First-principles data

1. Mg₃ZnIn₂P₂N₈ (P1): r2SCANh calculated bandgap energy 3.01 eV
2. WFe₂Pt (I-4m2): HSEsol calculated bandgap energy 0.00 eV
3. half-Heusler MnPtSn (F-43m): hybrid DFT (HSE06) calculated bandgap energy 0.00 eV
4. BiSeI (P21/m), +0.5% biaxial strain in the (100) plane: r2SCAN+D3(BJ) calculated bandgap energy 1.57 eV; vs lab value: unstrained BiSeI (Pnma): band gap 1.31 eV (single crystal, optical measurement)
5. CsInBiH (P3m1), +2% biaxial strain in the (0001) plane: hybrid DFT (HSE06) (remark: doubtful) calculated bandgap energy 0.37 eV
6. Ti3NiS6 (R-3), -3% uniaxial strain along [1-100]: GFN1-xTB (tight binding) (remark: doubtful: it relaxed to a cell whose proportions differ from the given one's by over 8%) calculated bandgap energy 0.00 eV; vs lab value: unstrained Ni0.3333TiS2 (alloy): band gap 0 eV (a metal, no gap)
7. HfTiTe₄ (P2/m): HSE06+D3(BJ) calculated bandgap energy 0.00 eV
8. CsK₂MnSe₄ (I-42m), spins parallel: hybrid DFT (HSE06) calculated bandgap energy 1.52 eV
9. Al₅Ga₃P₄As₄ (Cm): hybrid DFT (HSE06) calculated bandgap energy 1.09 eV
10. BaMgAu (P-62m), +3% uniaxial strain along [11-20], other dimensions held: TM calculated bandgap energy 0.00 eV
11. TiCr₅In₂ (P-4m2): DFT (r2SCAN) calculated bandgap energy 0.00 eV
12. KNaTl₂Cl₈ (I-4), -2% uniaxial strain along [100]: DD-r2SCANH calculated bandgap energy 4.82 eV
13. Ti₁₅Cd₆Bi₂As (Fmmm): hybrid DFT (HSE06) calculated bandgap energy 0.00 eV
14. Ba₃SrMg₄ (P4/mmm): r2SCAN+D4 calculated bandgap energy 0.00 eV
15. TaCo (Pm-3m), -1% biaxial strain in the (001) plane: hybrid DFT (HSE06) (remark: not the ground state) calculated bandgap energy 0.00 eV
16. K₂CO₃ (P2₁/m): hybrid DFT (HSE06) calculated bandgap energy 5.29 eV